formula; symmetry; case; method; remark; result; lab value
cubic VFeSb; F-43m; external pressure of 4 GPa; PET-MAD-S 1.6 (machine-learned potential); -; atomic volume 15.5 Å^3/atom; -
tetragonal Ti2NbRu3; P4/mmm; -; r2SCAN; -; "near-Fermi-level density of states (DOS, window half-width ≈ 0.2 eV) 0.479 states/eV per atom; direction-averaged ωp 4.109 eV; basal-plane Drude plasma energy ħω_p 4.629 eV; intraband plasma frequency ωp (E ∥ c) 2.793 eV; bulk resistivity × MFP, directional mean 14.79 10⁻¹⁶ Ω m²; in-plane ρλ product 12.12 10⁻¹⁶ Ω m²"; -
cubic AgCuIn; F-43m; -; r2SCAN; -; intrinsic resistivity at 300 K 5.4 μΩ cm; -
L12 TaRh3; -; -; PET-OMAD-S (machine-learned potential); -; K0 268 GPa; -
fluorite-type LaH2; Fm-3m; -1.5% (001) biaxial strain, out-of-plane dimension fixed; PBEsol; -; "mean NN distance 2.399 angstrom; shortest center-to-vertex distance in the H coordination polyhedron 2.399 angstrom; distance from H to its farthest first-shell neighbor 2.399 angstrom"; -
IrCuAl2; P4/mmm; -; PET-OMat-S (machine-learned potential); -; K0 159 GPa; -
monoclinic Cu3ScGa2O6; C2/m; -; PBEsol; doubtful; hole conductivity effective mass (directional harmonic mean) 3.999 m₀; -
γ-VH2; -; -; PBEsol; -; atomic volume 6.0 Å^3/atom; volume = 6.49 Å³/atom (diffraction)
YAlN2; P3m1; +2% biaxial strain in the (0001) plane, other dimensions held; HSE06@PBE; -; theoretical band-gap energy 2.80 eV; -
tetragonal RuIr; P4/mmm; constrained to the NbIr lattice; r2SCAN; -; "near-Fermi-level density of states (DOS, window half-width ≈ 0.2 eV) 1.130 states/eV per atom; VRH shear modulus G 150.4 GPa; Young's modulus E in the Hill approximation 347.3 GPa; elastic tensor component C11 344.9 GPa; elastic tensor component C12 41.20 GPa; elastic tensor component C13 94.20 GPa"; -
hexagonal LaLuO3; P-6m2; -; r2SCAN; -; theoretical smallest direct gap 2.545 eV; LaLuO3 (Pnma): optical gap = 5.6 eV (at an unstated temperature, on a single crystal)
hexagonal ScSe; P63/mmc; constrained to the ScTe lattice; PBEsol; -; K0 31 GPa; -